DFT-HSE06 predicts that the orthorhombic SrMgSn (010) surface (Pnma, No. 62) (7.3 Å film) has an ionization energy of 3.64 eV.
DFT-PBEsol predicts that a V<sub>Zr</sub><sup>0</sup> center (site 3 of 4) in hexagonal Zr<sub>3</sub>CN<sub>2</sub> (P-6m2, No. 187) (36-atom cell) has a density of states within about 0.4 eV of the Fermi level of 0.326 states/eV per atom.
DFT-HSE06 gives the rhombohedral CdAl<sub>4</sub>As<sub>4</sub>Se (11-20) surface (R3m, No. 160) (4.0 Å film) a surface energy of 0.54 J/m2.
r2SCAN+D3(BJ) gives a v<sub>N</sub><sup>0</sup> center in rhombohedral V<sub>2</sub>ZnN (R-3m, No. 166) (28-atom cell) a density of states within about 0.4 eV of the Fermi level of 0.613 states/eV per atom.
DFT-PBEsol gives a Mo<sub>Al</sub> center in ScAlO<sub>3</sub> perovskite (1 in 8) a substitution energy of 5.16 eV.
vdW-DF3-opt1 predicts that monoclinic LaCuSTe (P2<sub>1</sub>/c, No. 14) has a volume of 23.0 Å³/atom. Experimentally, it has a volume of 23.46 Å³/atom (153 K, diffraction).
DFT-HSE06 gives the tetragonal CoNi<sub>4</sub> (001) surface (I4/m, No. 87) (3.5 Å film) a calculated band gap of 0.00 eV.
DFT-r2SCAN gives triclinic PdGaF<sub>6</sub> (P-1, No. 2) a lattice constant a of 4.925 Å, a lattice constant b of 4.936 Å and a lattice constant c of 5.307 Å.
LAK predicts that cubic BeCu<sub>3</sub>S<sub>4</sub> (P-43m, No. 215) has a calculated band gap of 0.00 eV.
DFT-HSE06 predicts that the tetragonal TiPtAu (110) surface (I4mm, No. 107) (11.8 Å film) has a work function of 4.83 eV.
r2SCAN+SOC predicts that the tetragonal Ag<sub>7</sub>Al (100) surface (I4/mmm, No. 139) (10.1 Å film) (remark: doubtful: it includes the strain energy of another functional's geometry) has a surface energy of 1.08 J/m2.
PBEsol+DMFT predicts that the tetragonal CaRuNiGa<sub>2</sub> (100) surface (I-4m2, No. 119) (4.1 Å film) has a largest lasting moment of a d shell in the paramagnet of 0.166 μB and a largest instantaneous moment of a d shell of 1.442 μB.
DFT-PBEsol predicts that the (10-10) surface of Pd2Te3 (P-3m1) (7.1 Å film) has a surface energy of 0.47 J/m2.
MS0 gives Pd substituting for Al (next to 6 Al and 6 Co) in Co2Al5 (P63/mmc) (1 in 20) (remark: doubtful: it includes the strain energy of another functional's geometry) a substitution energy of 0.01 eV.
PET-OMAD-S (machine-learned potential) gives hexagonal Mo<sub>4</sub>GaGeC<sub>2</sub> (P-6m2, No. 187) a formation energy of -0.17 eV/atom.
DFT-r2SCAN predicts that hexagonal LaTa<sub>6</sub>Sn<sub>6</sub> (P6/mmm, No. 191) has a lattice constant a of 5.790 Å and a lattice constant c of 9.617 Å.
vdW-DF-cx predicts that the tetragonal NbCoSi (001) surface (P4/nmm, No. 129) (12.3 Å film) has a density of states within about 0.2 eV of the Fermi level of 0.565 states/eV per atom.
PET-MAD-S 1.6 (machine-learned potential) gives a Ga<sub>Cu</sub> center in tetragonal FrCuF<sub>3</sub> (I4/mcm, No. 140) (1 in 6) a substitution energy of -3.72 eV.
DFT-HSE06 gives the rhombohedral BaOsF<sub>6</sub> (11-20) surface (R-3, No. 148) (11.2 Å film) an ionization energy of 6.65 eV.
DFT-HSE06 gives the (100) surface of BiSO3F (P21/m) (9.1 Å film) a calculated smallest direct gap of 4.990 eV.
optPBE-vdW gives a thin (10-11)-oriented layer of BaFe<sub>2</sub>H<sub>6</sub> (about 9 Å thick (on the ordered crystal's own axes), with Cl for the outermost H) (remark: doubtful: the cells may differ in a second way, such as a distortion that only some of them made, so their differences needn't come from the stated change) a density of states within about 0.2 eV of the Fermi level of 0.358 states/eV per atom, a spin polarisation near the Fermi level of -57.00 % and a largest spin moment on one atom of 2.534 μB.
SCAN predicts that Bi4SnSiO10 (Cm) (remark: doubtful: it includes the strain energy of another functional's geometry) has an energy of mixing from Bi2SiO5 and Bi2SnO5 in the Cmc21 structure of 6.501 meV/atom.
optB88-vdW predicts that a H<sub>i</sub><sup>0</sup> center in monoclinic In<sub>5</sub>Sn<sub>2</sub> (C2/m, No. 12) (28-atom cell) has a density of states within about 0.4 eV of the Fermi level of 0.464 states/eV per atom.
DFT-PBEsol gives orthorhombic TaPt (Pmma, No. 51) a transverse speed of sound in a polycrystal of 2.471 km/s and an elastic Debye temperature of 326.9 K.